{"formula": "TiIr2In (110) surface", "sg": "P4/mmm, tetragonal", "case": "10.5 Å thick film", "xc": "PBEsol", "surface energy [J/m2]": 2.00}
{"formula": "Y2Pd2In", "sg": "P4/mbm", "case": "(100) surface, 7.7 Å film", "xc": "r2SCAN+SOC", "work function [eV]": 3.12}
{"formula": "orthorhombic lutetium manganite", "xc": "r2SCAN+rVV10", "largest spin moment on one atom [μB]": 3.436, "measured": "ordered moment = 3.37 μB (for Mn, 8 K, neutron powder diffraction)"}
{"formula": "cubic barium disilicide", "case": "Cl-on-Si substitution, substitution level 1/32", "xc": "r²SCAN", "lattice constant a [Å]": 6.785, "mean distance from the doped site to its 3 nearest neighbours [Å]": 2.939, "change in volume per atom [%]": 2.152}
{"formula": "IrRh6Co7", "sg": "P3m1, trigonal", "case": "Ru-on-Co substitution (site 4 of 7), Ru doping level: 14.3%", "xc": "PBEsol", "density of states within about 0.4 eV of the Fermi level [states/eV per atom]": 1.268, "spin polarisation near the Fermi level [%]": -0.83, "net spin moment of the cell [μB]": 10.66, "largest spin moment on one atom [μB]": 1.805}
{"formula": "LuCu2O4", "sg": "I41/a, tetragonal", "case": "neutral F interstitial defect, 28-atom supercell, referenced to the pure elements", "xc": "PBEsol", "remark": "doubtful", "formation energy [eV]": 0.26}
{"formula": "VIrAl2", "sg": "Fm-3m, cubic", "case": "Pt-on-Ir substitution, substitution level 1/8", "xc": "LDA", "remark": "doubtful: it includes the strain energy of another functional's geometry", "substitution energy [eV]": -0.28}
{"formula": "Cd2Ge2PAs3", "sg": "C2, monoclinic", "xc": "r²SCAN", "bulk modulus [GPa]": 65}
{"formula": "TiIrCoAl (110) surface", "sg": "P4mm, tetragonal", "case": "10.6 Å thick film", "xc": "HSE06", "work function [eV]": 4.64}
{"formula": "TaRu3B", "sg": "Pm-3m, cubic", "xc": "r²SCAN", "density of states within about 0.4 eV of the Fermi level [states/eV per atom]": 0.282}
{"formula": "In7P3As4", "sg": "Imm2, orthorhombic", "case": "neutral P on the As site (site 2 of 2), supercell size: 28 atoms", "xc": "r²SCAN", "mean outward shift of the defect site's first shell of neighbours [Å]": -0.060, "largest shift of a host atom [Å]": 0.070}
{"formula": "ilmenite magnesium metatitanate", "case": "Fe-on-Mg substitution, substitution level 1/8", "xc": "HSE06", "remark": "doubtful", "theoretical widest gap near the Fermi level [eV]": 2.404, "measured": "undoped MgTiO3 (geikielite, R-3): band gap = 3.7 eV"}
{"formula": "La2Al2Se (11-20) surface", "sg": "R-3m, rhombohedral", "case": "8.7 Å thick film", "xc": "PBEsol", "work function [eV]": 3.50}
{"formula": "Ba2AgCuTe2F2", "sg": "P-4m2, tetragonal", "case": "neutral vacant F site (site 2 of 2), supercell size: 32 atoms", "xc": "DD-RSH-CAM", "theoretical gap between filled and empty levels [eV]": 1.229, "net spin moment of the cell [μB]": 1, "largest spin moment on one atom [μB]": 0.029}
{"formula": "Rh8Co (001) surface", "sg": "I4/mmm, tetragonal", "case": "3.7 Å thick film", "xc": "PBEsol", "remark": "not the ground state", "net magnetic moment [μB/atom]": 0.45}
{"formula": "K3MoO3F3", "sg": "R3", "xc": "PBEsol", "bulk modulus [GPa]": 34}
{"formula": "Pd4NiCuSn2", "sg": "Pmmm, orthorhombic", "xc": "HSE06", "density of states within about 0.4 eV of the Fermi level [states/eV per atom]": 0.298}
{"formula": "Ga2SiS", "sg": "I-42d, tetragonal", "xc": "MACE-MPA-0 (machine-learned potential)", "lowest optical phonon at the zone centre (negative if imaginary) [cm⁻¹]": 54.99}
{"formula": "TiNiCu2", "sg": "P4/nmm, tetragonal", "xc": "PET-OMat-S (machine-learned potential)", "lowest optical phonon at the zone centre (negative if imaginary) [cm⁻¹]": 89.39}
{"formula": "LaIrAl2 (11-20) surface", "sg": "R3m, rhombohedral", "case": "10.9 Å thick film", "xc": "HISS+SOC", "density of states within about 0.2 eV of the Fermi level [states/eV per atom]": 0.366}
{"formula": "1T-hafnium ditelluride", "case": "2D sheet, 1-layer", "xc": "rev-vdW-DF2", "cleavage energy [J/m2]": 0.36}
{"formula": "BaPt2Ga2 (100) surface", "sg": "P4/nmm, tetragonal", "case": "8.9 Å thick film", "xc": "MACE-MPA-0 (machine-learned potential)", "surface energy [J/m2]": 0.68}
{"formula": "LaPdGa2Si", "sg": "Imm2", "case": "(010) surface, 12.6 Å film", "xc": "r2SCAN+SOC", "density of states within about 0.2 eV of the Fermi level [states/eV per atom]": 0.382}
{"formula": "Lu3Sc3Ru4Al2", "sg": "I4/mmm, tetragonal", "xc": "r²SCAN", "formation energy [eV/atom]": -0.57}